DFT results

We ran r2SCAN+D3(BJ) on AlTe (R3m) (at 4 GPa) (remark: without LO-TO splitting) and found that its highest zone-center phonon frequency is 471 cm-1.

When Cu3AgPd2 (P4/mmm) is calculated with DFT-HSE06, the formation energy is -0.15 eV/atom.

When AuPd3Fe2 (P4/mmm) is calculated with EAM (force field), the shear modulus (Hill average) is 44.11 GPa, the Young's modulus (Hill average) is 121.8 GPa, the elastic constant C11 is 256.8 GPa, the elastic constant C12 is 123.1 GPa, the elastic constant C13 is 159.3 GPa and the elastic constant C33 is 169.4 GPa.

We ran CHGNet 0.3.0 (machine-learned potential) on BaPt2Zn2 (I4/mmm) (at 2 GPa) (remark: without LO-TO splitting) and found that its highest zone-center phonon frequency is 139 cm-1.

We ran DFT (LDA) on stannite CdCu2GeSe4 (-3.6% biaxial strain in the (001) plane, other dimensions held) and found that its energy relative to the unstrained cell is 31.87 meV/atom and its mean in-plane stress, positive in tension is -6.863 GPa.

We ran DFT-PBEsol on Ba5Au2O8 (I4/mmm) (remark: without LO-TO splitting) and found that its highest zone-center phonon frequency is 557 cm-1.

We ran DFT-r2SCAN on AlNaSe2 (C2) (remark: without LO-TO splitting) and found that its highest zone-center phonon frequency is 443 cm-1.

We ran HISS+SOC on NiAs-type MgTe (-1.5% biaxial strain in the (11-20) plane) and found that its calculated smallest direct gap is 2.956 eV. As measured, unstrained MgTe (F-43m) has a band gap of 3.6 eV.

When CrHf4 (I4/m) (at 6 GPa) is calculated with DFT-PBEsol, the volume is 18.4 Å³/atom.

We ran N12 on Fr2NaGaClF5 (I4mm) (remark: doubtful: it includes the strain energy of another functional's geometry) and found that its energy of mixing from Fr2NaGaF6 and Fr2NaGaCl6 in the Fm-3m structure is 41.63 meV/atom.

We ran DFT-r2SCAN on AuCsF6 (R-3m) (+1% biaxial strain in the (0001) plane, other dimensions held) (remark: without LO-TO splitting) and found that its highest zone-center phonon frequency is 625 cm-1. Experimentally, unstrained AuCsF6 (R-3) has a highest zone-centre phonon of 640 cm⁻¹ (powder, infrared absorption).

When NiNbTi2 (P4/mmm) is calculated with DFT-r2SCAN, the volume is 15.3 Å³/atom.